DFT results

Task: estimate the HSE result for SrAg2GeS4 in Ama2.
Answer: calculated bandgap 2.0 eV
In experiments on SrAg2GeS4 (tetragonal), the band gap is 1.73 eV.

Task: estimate the r²SCAN result for the Cs-Pd compound Cs2Pd3 in R-3m, No. 166.
Answer: magnetization M 0.0 μ_B/atom

Q: What does the RPA on the volume (on PBEsol's orbitals) give for Na2W2O7 in Cmc21?
A: The RPA equilibrium volume is 12.56 A^3/atom.
Measurements on Na2W2O7 (Cmce) find a volume of 14.36 Å³/atom (diffraction).

Task: estimate the AFQMC on cohesion (with the RPA's size correction) result for ordered InAs0.5P0.5 in P-4m2, No. 115.
Answer: E_coh (AFQMC) 3.23 eV per atom and fraction of the cohesive energy due to electron correlation 49 %